SrAu2SnSe4 (space group #23)
functional: OFR2
directionally averaged hole effective mass (harmonic mean): 0.489 m_e

Ni3Al(0 0 1) slab (space group #59), slab thickness = 8.6 Å
functional: PET-MAD-S 1.6 (machine-learned potential)
E_surf: 2.18 J/m²

KNa2P (space group #225)
functional: PBEsol
remark: doubtful
average high-frequency dielectric constant: 7.051
static refractive index n(0) averaged over directions: 2.655

Sc4IrNiCu2 (space group #166), Vac_Cu^{×}, 32-atom supercell
functional: HSE06
electronic DOS in a window of about ±0.4 eV centered on the Fermi energy: 0.536 states/eV per atom

InRhF6 (space group #148), Ru_Rh, 1 of 4 replaced
functional: PBEsol
total spin moment ms of the cell: 1 μ_B
highest spin magnetic moment among all atomic sites: 0.630 μ_B

Nb2Ge (space group #140), Zr_Nb, 1 of 16 replaced
functional: r2SCAN
cell parameter a: 6.218 Å
length of lattice vector c: 5.335 Å
avg. dopant–NN distance (15 neighbors): 3.109 Å
ΔV_atom/V_atom: 0.933 %

La2CrAl3 (space group P63/mmc), (10-10) surface, 4.9 Å film
functional: PBEsol+DMFT
largest long-lived d-shell local moment in the paramagnetic state: 4.008 μ_B
maximum instantaneous local moment of a d shell: 4.153 μ_B

Hf2IrAl3 (space group P63/mmc)
functional: PET-OMat-S (machine-learned potential)
frequency of the lowest Γ-point optical mode (negative values denote imaginary frequencies): 63.63 cm-1

TaMoN2 (space group #187)
functional: PBEsol+DMFT
largest long-lived d-shell local moment in the paramagnetic state: 0.079 μ_B
maximum instantaneous local moment of a d shell: 1.663 μ_B
quasiparticle mass enhancement 1/Z: 1.076

SiC(0 1 0) slab (space group #38), slab thickness = 6.3 Å
functional: PBEsol+D3
theoretical band gap: 0.00 eV
experiment: bulk SiC (α, P63mc): band gap = 3.03 eV (0 K, indirect)

IrCoCu2Al6 (space group #156), Co_Al^{×} (next to 6 Al, 3 Co and 3 Cu), 40-atom supercell
functional: r2SCAN
electronic DOS in a window of about ±0.4 eV centered on the Fermi energy: 0.290 states/eV per atom
spin polarisation in the vicinity of the Fermi level: -7.17 %
highest spin magnetic moment among all atomic sites: 1.991 μ_B

Nb2CrMo3 (space group #166)
functional: HSE06
electronic DOS in a window of about ±0.4 eV centered on the Fermi energy: 0.698 states/eV per atom
energy of mixing ΔE_mix (reference states: NbCr2 and NbMo2, both in space group Fd-3m): 7.303 meV/atom

La2SbTe3 (space group P4/nmm), neutral Sb-on-Te antisite (site 2 of 3), 24-atom cell
functional: r2SCAN
average nearest-neighbor outward relaxation at the defect site: -0.013 Å
maximum change in position of a host atom: 0.038 Å

Mg2Pb5Se7 (space group P-1), neutral Mg interstitial, 28-atom cell, from the pure elements
functional: LDA
remark: doubtful: it includes the strain energy of another functional's geometry
formation energy E_f: 0.59 eV

ε-InSe (space group P-6m2), Be substituting for Se (site 2 of 2), 1 in 16
functional: HSE06+D3(BJ)
theoretical E_gap (HOMO-LUMO): 0.000 eV

orthorhombic WTe2, two-dimensional (2D) nanosheet, layer count 1
functional: PET-OMAD-S (machine-learned potential)
remark: doubtful: it includes the strain energy of another functional's geometry
formation energy: -0.06 eV atom⁻¹

TlInTiF6(0 1 0) slab (space group #8), slab thickness = 6.0 Å
functional: r2SCAN
average nearest-neighbor distance ⟨dNN⟩: 2.000 Å
distance between the top and bottom atomic planes of the slab: 5.183 Å
shortest interatomic distance: 1.826 Å

ordered In0.125Ga0.875P (space group #119)
functional: GW (G₀W₀@r2SCAN)
theoretical largest eigenvalue gap in the neighborhood of the Fermi level: 2.221 eV
theoretical E_gap (HOMO-LUMO): 2.221 eV

TiVC (space group #119)
functional: MACE-MPA-0 (machine-learned potential)
arithmetic mean of the Voigt and Reuss shear moduli: 66.67 GPa
VRH Young's modulus: 176.6 GPa
C11: 360.5 GPa
C12: 129.3 GPa
C13: 125.2 GPa
C33: 161.2 GPa

MnFe2Pt2Ni (space group #123), Al_Fe (site 3 of 3), 1 of 16 replaced
functional: r2SCAN
remark: not the ground state
cell parameter a: 3.911 Å
length of lattice vector c: 10.58 Å
avg. dopant–NN distance (12 neighbors): 2.722 Å
ΔV_atom/V_atom: 0.202 %

fluorite-type PtSn2(3 1 1) slab, slab thickness = 7.8 Å
functional: LDA
electronic DOS in a window of about ±0.2 eV centered on the Fermi energy: 0.422 states/eV per atom

InGa5Al2N8 (space group P-4m2)
functional: LDA
theoretical largest eigenvalue gap in the neighborhood of the Fermi level: 1.852 eV
theoretical E_gap (HOMO-LUMO): 1.852 eV

SnWMoS6, Sn_S^{×} (next to 2 Mo and 1 W) in a sheet, 27-atom simulation cell, with respect to the elemental phases
functional: LAK
remark: doubtful: it includes the strain energy of another functional's geometry
formation energy E_f: 2.46 eV

Mg5Rh6Cu (space group Immm), (001) surface, 19.4 Å film
functional: r2SCAN
electronic DOS in a window of about ±0.2 eV centered on the Fermi energy: 0.864 states/eV per atom

BaCuMnSe3(1 1 0) slab (space group #63), slab thickness = 3.8 Å
functional: r2SCAN+SOC
highest spin magnetic moment among all atomic sites: 4.093 μ_B
magnitude of the largest atomic orbital magnetic moment: 0.016 μ_B

BaTi4S8 (space group #166)
functional: r2SCAN
electronic DOS in a window of about ±0.4 eV centered on the Fermi energy: 0.534 states/eV per atom

Ru4Pd4SbAs3 (space group P-43m)
functional: PET-OMAD-S (machine-learned potential)
mean atomic volume: 16.2 Å³ per atom

Sc2Pd3Al (space group #164), In_Al, 1 of 8 replaced
functional: HSE06
electronic DOS in a window of about ±0.4 eV centered on the Fermi energy: 0.430 states/eV per atom

SrRu2O6 (space group #162), F_O, 1 of 18 replaced
functional: r2SCAN
cell parameter a: 5.216 Å
length of lattice vector c: 5.321 Å
avg. dopant–NN distance (2 neighbors): 2.129 Å
ΔV_atom/V_atom: 2.093 %

NbPt2 (space group Immm), (100) surface, 7.0 Å film
functional: r2SCAN
work function Φ: 4.58 eV

wolframite-type ZnMoO4
functional: TASK
theoretical largest eigenvalue gap in the neighborhood of the Fermi level: 2.841 eV
theoretical E_gap (HOMO-LUMO): 2.841 eV
experiment: band gap = 3.17 eV (powder, diffuse reflectance)

TiAuZnGa (space group #2)
functional: PBEsol
theoretical band gap: 0.00 eV